DFT results

compound; space group; case; method; remark; cell volume per atom [A^3/atom]; measured
ordered Cd₀.₆Mg₀.₄S₀.₈Se₀.₂; Imm2, orthorhombic; -; PET-MAD-S 1.6 (machine-learned potential); -; 19.8; -
Ba₂CuNi₃P₈; P4̄m2, tetragonal; -; DFT-r2SCAN; -; 17.8; -
L12 CrPd₃; -; biaxial ε∥ = +1.6%, (001) plane; MACE-MPA-0 (machine-learned potential); -; 15.3; -
Na₃Sc₃Ga₂N₆; P6̄, hexagonal; -; DFT-r2SCAN; -; 13.3; -
CoNi₃Cu₄; P4̄m2, tetragonal; -; DFT-r2SCAN; -; 11.0; -
Hf3TiFe8; R3m; +0.75% biaxial strain in the (10-10) plane; PET-OMat-S (machine-learned potential); -; 13.8; -
niobium gallium carbide MAX phase; -; -; PET-OMat-S (machine-learned potential); -; 14.8; -
Cu2Al; C2/c; -; DFT-r2SCAN; -; 12.4; -
ditantalum silicide; I4/mcm, tetragonal; uniaxial strain ∥ [100]: +1.6%; DFT-HSE06; -; 16.1; -
PuPd; Pnma, orthorhombic; -; DFT-PBEsol; -; 21.7; volume = 22.66 Å³/atom (diffraction)
ordered Bi₂Se₁.₅Te₁.₅; R3m, rhombohedral; -; r2SCAN+D3(BJ); -; 31.8; -
AlIn₅Sb₆; P31m, trigonal; -; PET-MAD-S 1.6 (machine-learned potential); -; 34.0; -
Ag3CuS2; I41/a; -1.6% biaxial strain in the (001) plane; DFT-PBEsol; -; 17.8; unstrained Ag3CuS2 (I41/amd): volume = 18.41 Å³/atom (diffraction)
ZrRhAl₅; P4/mmm, tetragonal; -; DFT-HSE06; -; 16.8; -
Ni3Sn-type Ni₃In; -; uniaxial strain ∥ [0001]: -0.8%; DFT-r2SCAN; -; 12.6; -
Nb₆MoPd; I4/mmm, tetragonal; -; MACE-MPA-0 (machine-learned potential); -; 17.4; -
trippkeite (copper(II) metaarsenite); -; biaxial ε∥ = +1.5%, (110) plane; PET-OMat-S+D3(BJ) (machine-learned potential); -; 15.4; unstrained CuAs2O4 (P42/mbc): volume = 14.69 Å³/atom (diffraction)
Y₂Hg₂In; P4/mbm, tetragonal; -; DFT-PBEsol; -; 24.6; -
ZrCoGe; Pnma, orthorhombic; biaxial ε∥ = +0.5%, (001) plane; DFT-r2SCAN; -; 15.4; -
Fe₂Co; P3̄m1, trigonal; -; MACE-MPA-0 (machine-learned potential); -; 11.7; -
BaAsF; Cmcm, orthorhombic; -; SevenNet-l3i5 (machine-learned potential); doubtful: it relaxed to a cell whose proportions differ from the given one's by over 8%; 24.1; -
IrGe₄; P3₁21, trigonal; biaxial ε∥ = -1.5%, (0001) plane; PET-OMat-S (machine-learned potential); -; 17.6; -
Ta₃Nb₂Rh; P4/mmm, tetragonal; -; DFT-r2SCAN; -; 17.3; -
Mo3RhPt2; P3m1; -; MACE-MPA-0 (machine-learned potential); -; 15.5; -